ZrAgAl₂ intermetallic (#123) by PBEsol => Debye temperature from elastic constants 417.6 K
Hf₃NbC₂Si₂ (#156) by PET-OMat-S (machine-learned potential) => bulk modulus K 170 GPa
Hf₆NiPt intermetallic (#200) by PET-OMat-S (machine-learned potential) => mean atomic volume 19.5 Å³/atom
ordered Mg₀.₅Zn₀.₅S₀.₂₅Te₀.₇₅ (#25), [100] axis strained uniaxially by +3% by HSE06 => calculated lowest direct band-gap energy E_dir 2.187 eV
CuInBi intermetallic (#186) by vdW-DF3-opt2 => mean atomic volume 23.8 Å³/atom
Ag3CuCl4 (I-42m) by HSE06 => calculated lowest direct band-gap energy E_dir 2.181 eV
B4PAsSb2 (Pmm2) by AFQMC => cohesion energy 4.443 eV/atom
LaFeGe₃ (lanthanum iron germanide) (#107) by mBEEF => mean atomic volume 18.2 Å³/atom [lab value: volume = 19.01 Å³/atom (295 K, diffraction)]
ordered Ca₀.₅Sr₀.₅Se₀.₅Te₀.₅ (#160) by PBEsol => directionally averaged hole effective mass (harmonic mean) 0.361 m_0
LaTiSiGe₂ (#119) by PBEsol (remark: without LO-TO splitting) => highest phonon wavenumber at q = 0 (without LO–TO splitting) 293 1/cm
ZnCd₂Al₃Bi₃Se₃ (#8), fixed ZnCd₂Al₃Bi₃Te₃ cell by SevenNet-0 (machine-learned potential) (remark: without LO-TO splitting) => highest phonon wavenumber at q = 0 (without LO–TO splitting) 312 1/cm
Sr₂PdH₄ (strontium palladium hydride) (#139) by r2SCAN => calculated lowest direct band-gap energy E_dir 1.459 eV
TaGa₂Al₃ intermetallic (#115) by LDA (VWN) => near-Fermi-level density of states (DOS, window half-width ≈ 0.2 eV) 0.435 states/eV per atom
FeB (P-6m2), +2.25% biaxial strain in the (11-20) plane by HSE06 => calculated E_gap 0.00 eV [lab value: unstrained FeB (Pnma): band gap = 0 eV (a metal, no gap)]
ordered Cd₀.₃₇₅Hg₀.₂₅Zn₀.₃₇₅S (#156), under an applied pressure of 4.5 GPa by r2SCAN => mean atomic volume 21.9 Å³/atom
Mg₂SiSe₄ (#121) by PET-OMat-S (machine-learned potential) => bulk modulus K 28 GPa